Simulation summary

According to MEAM (force field), CoAl7 [Pmmm] (+1.5% biaxial strain in the (001) plane) has a cell volume per atom of 15.5 Å3/atom. At the PBE level, ZrHf2C3 [Immm] shows a cell volume per atom of 12.8 Å3/atom. At the PBE level, cubic MoBaO3 shows a cell volume per atom of 13.5 Å3/atom. At the PBE level, ordered Sn0.25Ge0.25Si0.5O2 [P3] shows a cell volume per atom of 18.3 Å3/atom. According to optB88-vdW, 1T-platinum diselenide (remark: doubtful: it relaxed to a cell whose proportions differ from the given one's by over 8%) has a cell volume per atom of 22.2 Å3/atom. Measurements on PtSe2 (P-3m1) find a volume of 20.18 Å³/atom (diffraction). According to EAM (force field), FePdPt2 [P4/mmm] (remark: not the ground state) has a cell volume per atom of 13.9 Å3/atom. According to MACE-MPA-0 (machine-learned potential), Ba2BiNbO6 [P4/mmm] (at 7.5 GPa) has a cell volume per atom of 15.4 Å3/atom. At the PET-OMat-S (machine-learned potential) level, alpha-silicon nitride shows a cell volume per atom of 10.7 Å3/atom. In the lab, it shows a volume of 10.49 Å³/atom (diffraction). According to PET-OMAD-S (machine-learned potential), w-BN [P63mc] (-2% uniaxial strain along [11-20]) has a cell volume per atom of 5.8 Å3/atom. In the lab, unstrained BN (F-43m) shows a volume of 5.91 Å³/atom (diffraction). According to SevenNet-0 (machine-learned potential), SnTiPb2O6 [Pmm2] (+1% (001) biaxial strain) has a cell volume per atom of 13.8 Å3/atom. At the MACE-MPA-0+D3(BJ) (machine-learned potential) level, NbNaS3 [R3c] shows a cell volume per atom of 21.3 Å3/atom. According to MEAM (force field), PdNi3 [Cmmm] (-2.4% biaxial strain in the (100) plane) has a cell volume per atom of 11.8 Å3/atom.